HSE06+D3(BJ) run on C12H8AuN5O3 (space group C2) finished: computed VBM–CBM gap = 2.5 eV
PET-OMat-S (machine-learned potential) run on TiMnRh₂ (space group P4/mmm, no. 123) (remark: not the ground state) finished: C44 = 94.36 GPa, Poisson's ratio from the Hill-averaged bulk and shear moduli = 0.302, polycrystalline longitudinal sound velocity = 5.172 km s⁻¹, speed of sound (shear waves, polycrystal) = 2.755 km s⁻¹, ΘD (elastic) = 376.8 K
r²SCAN run on Ga₂Al₄P₅As (space group Cm, no. 8), +1% (001) biaxial strain finished: electron effective mass = 0.35 m₀
BLYP run on Pd₂AsTe (space group P-6m2, no. 187) finished: density of states within about 0.2 eV of the Fermi energy = 0.555 states/eV per atom, Fermi-surface average of vF = 5.569 10⁵ m/s
MACE-MPA-0 (machine-learned potential) run on TaAsSe (space group P4/nmm, no. 129) finished: E_f = -0.3 eV atom⁻¹
DFT-LDA run on Co₂AgRu₄ (space group Imm2, no. 44) (remark: doubtful: it includes the strain energy of another functional's geometry) finished: E_f = 0.3 eV atom⁻¹
WC run on TaMoS₂Se₂, 2D sheet, uniaxially strained by +4% along a shortest lattice vector, transverse dimensions unchanged finished: density of states within about 0.2 eV of the Fermi energy = 0.492 states/eV per atom
DFT-LDA run on beta-SrGeP₂O₈, +1.2% (001) biaxial strain finished: computed Eg (direct) = 4.364 eV
MACE-MPA-0 (machine-learned potential) run on Mn₂B (space group I4/mcm, no. 140), -1.5% (001) biaxial strain finished: average volume per atom = 9 A^3/atom [measured: unstrained Mn2B (I4/mcm): volume 9.29 Å³/atom (diffraction)]
optPBE-vdW run on Mo₂RuNiSi₂ (space group F-43m, no. 216) (remark: doubtful: it includes the strain energy of another functional's geometry) finished: E_f = 0.0 eV atom⁻¹
r²SCAN run on Pb₄SSe₂Te (space group P4mm, no. 99) finished: directional harmonic mean hole mass ⟨1/mh*⟩⁻¹ = 0.310 m₀
DFT-LDA run on Nb4Pt3Rh (space group Pmmm) (remark: doubtful: it includes the strain energy of another functional's geometry) finished: E_f = -0.6 eV atom⁻¹
PBEsol+DMFT run on SrCaRu₂O₆ (space group P4/mmm, no. 123), constrained to the SrCaSn₂O₆ lattice finished: largest screened d-shell local moment in the paramagnetic phase = 1.281 Bohr magnetons, largest instantaneous d-shell moment m_inst = 1.881 Bohr magnetons, quasi-particle mass in units of the bare band mass = 2.695
GAM run on MgBe₂Zn₂S₅ (space group R3m, no. 160) finished: average volume per atom = 19 A^3/atom
GGA-PBEsol run on WNb4 (space group C2/m) finished: density of states within about 0.2 eV of the Fermi energy = 1.167 states/eV per atom
DFT-LDA run on Mn₂Ga₃ (space group P-3m1, no. 164) finished: density of states within about 0.2 eV of the Fermi energy = 0.575 states/eV per atom, DOS spin polarization near EF = 29.19 %, largest atomic spin magnetic moment = 1.374 Bohr magnetons, spin-orbit-induced magnetic anisotropy energy (positive for an easy axis) = 0.014 meV per atom, MAE density (easy axis if positive) = 0.157 MJ/m³, mL (most magnetic element) = 0.030 Bohr magnetons
MEAM (force field) run on MnNi₅ (space group P-62m, no. 189), -2.25% (0001) biaxial strain finished: average volume per atom = 11 A^3/atom
WC run on Hf₄MnRh₃ (space group P4/mmm, no. 123) finished: density of states within about 0.2 eV of the Fermi energy = 0.657 states/eV per atom
GGA-PBEsol run on TaNb₃As₄Se₄ (space group C2, no. 5), 2.5 GPa finished: density of states within about 0.4 eV of the Fermi energy = 0.635 states/eV per atom
GGA-PBEsol run on La2AsSb (space group Fd-3m) finished: relative energy E_rel (reference: R-3m ordering) = 0.373 meV per atom
r²SCAN run on In₄BiS₃ (space group I4/mmm, no. 139) finished: average volume per atom = 25 A^3/atom
GGA-PBEsol run on Ba₂MnTaO₆ (space group Fm-3m, no. 225) finished: density of states within about 0.2 eV of the Fermi energy = 0.179 states/eV per atom, DOS spin polarization near EF = 96.23 %, largest atomic spin magnetic moment = 3.589 Bohr magnetons
r²SCAN run on Mn₂IrCo₂PdGa₂ (space group P-4m2, no. 115), 4 GPa finished: computed VBM–CBM gap = 0.0 eV
GGA-PBEsol run on MgMnIn₄Se₈ (space group R3m, no. 160) (remark: not the ground state) finished: E_f = -0.6 eV atom⁻¹